orthorhombic Ti2WGe6 in C222
functional: r2SCAN+rVV10
remark: doubtful: it includes the strain energy of another functional's geometry
energy of formation: -0.26 eV/atom

rock-salt ZrN in Fm-3m, -1% uniaxial strain along [110]
functional: PBEsol
density: 7.479 g/cm³
mean distance to the nearest neighbour: 2.267 Å
shortest distance from N to its first shell of neighbours: 2.267 Å
longest distance from N to its first shell of neighbours: 2.274 Å
mean transverse strain: 0.297 %
observed: unstrained ZrN (cubic, Fm-3m): density = 7.35 g/cm³ (theoretical density)

orthorhombic AlB5N6 in Amm2, at 3 gigapascals
functional: rev-vdW-DF2
longest distance from N to its first shell of neighbours: 1.537 Å
change in volume: -6.751 %

tetragonal ScZnAlC2 in P-4m2, at 3 gigapascals
functional: PBE
calculated smallest direct gap: 0.591 eV

monoclinic ZrSi2N4 in Pm, uniaxial [100] strain of -2%
functional: GFN1-xTB (tight binding)
energy relative to the unstrained cell: 1.031 meV/atom
uniaxial stress, positive in tension: -1.050 GPa

rhombohedral In4P2AsSb in R3m
functional: HSE06
calculated band gap: 0.00 eV

SnGe3 in P63mc, -1.5% uniaxial strain along [0001]
functional: PBE
density of states within about 0.2 eV of the Fermi level: 0.057 states/eV per atom
energy relative to the unstrained cell: 2.148 meV/atom
uniaxial stress, positive in tension: -1.662 GPa

monoclinic Pb5CdTe6 in C2/m, uniaxial [100] strain of -1%
functional: PBEsol
calculated band gap: 0.27 eV

orthorhombic BiSb3SeTe5 in Imm2, (001) in-plane biaxial strain of -0.75%
functional: PBEsol
longest distance from Bi to its first shell of neighbours: 3.156 Å
strain normal to the (001) plane: 0.865 %

SnGe7SSe7 in Pm
functional: r2SCAN
hole mass (harmonic mean over directions): 0.437 m_e

hexagonal Bi2GaInS6 in P-6m2
functional: HSE06@PBE
calculated smallest direct gap: 1.526 eV

tetragonal PbTiO3 in I4/mcm, at 16 gigapascals
functional: PBE
volume: 11.6 Å³/atom
observed: PbTiO3 (P4mm) at ambient pressure: volume = 12.66 Å³/atom (90 K, diffraction)